{"formula": "W4PtGaS8", "sg": "F-43m, #216", "xc": "HSE12s", "remark": "doubtful: the average over energy may be far from the value at the Fermi level itself, and can even change the other way", "DOS near E_F (about ±0.4 eV) [states/eV per atom]": 0.398}
{"formula": "Fe4Ge", "sg": "I4/m, #87", "case": "parallel spin alignment", "xc": "r2SCAN", "DOS near E_F (about ±0.4 eV) [states/eV per atom]": 0.596, "spin polarization near the Fermi level [%]": -37.57, "max. atomic spin moment m_s [μ_B]": 2.705}
{"formula": "Cd6STeSe4", "sg": "C2/m, #12", "xc": "optPBE-vdW", "DOS near E_F (about ±0.4 eV) [states/eV per atom]": 0.354}
{"formula": "La8Sb3As2S3", "sg": "C2/m, #12", "case": "-1% axial strain in the [001] direction", "xc": "r2SCAN", "DOS near E_F (about ±0.4 eV) [states/eV per atom]": 0.370, "strain energy per atom [meV per atom]": 0.802, "tension-positive uniaxial stress [GPa]": -0.833}
{"formula": "Ag5Te2Se", "sg": "C2/c, #15", "case": "-1.2% (001) biaxial strain", "xc": "PBEsol", "remark": "doubtful: the average over energy may be far from the value at the Fermi level itself, and can even change the other way", "DOS near E_F (about ±0.4 eV) [states/eV per atom]": 0.331}
{"formula": "Cu2Ga2SeTe3", "sg": "Amm2, #38", "xc": "vdW-DF3-opt1", "DOS near E_F (about ±0.4 eV) [states/eV per atom]": 0.219}
{"formula": "μ-Ta7Fe6", "xc": "PBEsol", "DOS near E_F (about ±0.4 eV) [states/eV per atom]": 1.073, "spin polarization near the Fermi level [%]": -12.54, "max. atomic spin moment m_s [μ_B]": 1.192}
{"formula": "La2ZnIrO6", "sg": "P21/c", "experiment": "ordered moment = 0.87 μB (monoclinic double perovskite, for Ir, 1.8 K, neutron powder diffraction)", "xc": "PBEsol", "DOS near E_F (about ±0.4 eV) [states/eV per atom]": 0.531, "spin polarization near the Fermi level [%]": -29.72, "max. atomic spin moment m_s [μ_B]": 0.520}